Simulation summary

beta-GaS (P63/mmc), sheet, 4 layers / revPBE+D3 / ionization potential (IP) 5.50 eV; vs experimental value: GaS (P63/mmc): ionisation energy 6.5 eV
3R-molybdenum diselenide (R3m, no. 160), 2D sheet, 2-layer / rVV10 (remark: doubtful) / ionization potential (IP) 5.25 eV
O3-type sodium chromium disulfide(11-20) slab, 8.8 Å slab / HSEsol / ionization potential (IP) 5.07 eV
zinc-blende cadmium telluride(1 1 0) slab (F-43m, no. 216), 7.0 Å slab / RPBE+D3 / ionization potential (IP) 5.18 eV; vs experimental value: ionisation energy 5.8 eV ((110) face)
ordered Cd0.4Zn0.6Se0.8Te0.2(1 0 0) slab (Imm2, no. 44), 8.5 Å slab / DFT (LDA) / ionization potential (IP) 5.62 eV
Mg2CdZnO4 (Cm), (010) surface, 6.7 Å film / hybrid DFT (HSE06) / ionization potential (IP) 6.77 eV
ordered ZnS0.25Se0.25Te0.5(0 1 0) slab (Cm, no. 8), 10.4 Å slab / HSE06@PBE / ionization potential (IP) 6.05 eV
MoO3-II (P21/m), sheet, 2 layers / DFT (PBE) / ionization potential (IP) 8.45 eV; vs experimental value: MoO3 (Pnma): ionisation energy 9.5 eV
WSSe (P3m1, no. 156), 2D sheet, 3-layer / vdW-DF-cx (remark: doubtful) / ionization potential (IP) 5.68 eV
ordered AlAs0.25Sb0.75(0 1 0) slab (Cm, no. 8), 8.6 Å slab / HSE03 / ionization potential (IP) 5.30 eV
zinc silicon nitride(11-20) slab (P3m1, no. 156), 7.7 Å slab / PBE0@PBE / ionization potential (IP) 6.61 eV
ordered Hf0.5Zr0.5S0.5SeTe0.5, 2D sheet / optB88-vdW / ionization potential (IP) 5.28 eV
germanium selenide, 2D sheet / vdW-DF-cx / ionization potential (IP) 4.70 eV
PtS2 (P-3m1), sheet, 2 layers / r2SCAN+rVV10 / ionization potential (IP) 5.77 eV
ordered SnS0.5Te0.5(0 1 0) slab (Cm, no. 8), 6.4 Å slab / DFT (PBE) / ionization potential (IP) 4.24 eV
Li4BaP2(1 1 0) slab (I41/amd, no. 141), 6.6 Å slab / vdW-DF-cx / ionization potential (IP) 2.94 eV
ordered KBr0.5I0.5(1 1 0) slab (P4/mmm, no. 123), 8.9 Å slab / PBE+rVV10L / ionization potential (IP) 5.21 eV
InGaP2 (P3m1), (11-20) surface, 4.0 Å film / DFT (PBEsol) / ionization potential (IP) 5.69 eV
CaLaAlO4(1 0 0) slab (I4mm, no. 107), 9.3 Å slab / vdW-DF-C09 / ionization potential (IP) 4.42 eV
ZrTiO4 (Pmn21), (100) surface, 7.8 Å film / HSE06+D3(BJ) / ionization potential (IP) 8.40 eV
anti-CdCl2-type Cs2O (R-3m), (11-20) surface, 4.1 Å film / DFT (PBEsol) / ionization potential (IP) 2.15 eV
silica(1 0 0) slab (P21, no. 4), 4.4 Å slab / DFT (PBEsol) / ionization potential (IP) 8.37 eV; vs experimental value: SiO2 (amorphous): ionisation energy 9.4 eV
hübnerite (manganese tungstate), (0 0 1) surface plane, 5.0 Å slab / DFT (PBEsol) / ionization potential (IP) 5.81 eV
SnS (Pnma), (010) surface, 8.0 Å film / DFT (PBE) / ionization potential (IP) 5.03 eV; vs experimental value: SnS (Pnma): ionisation energy 4.71 eV (single crystal, 300 K, XPS)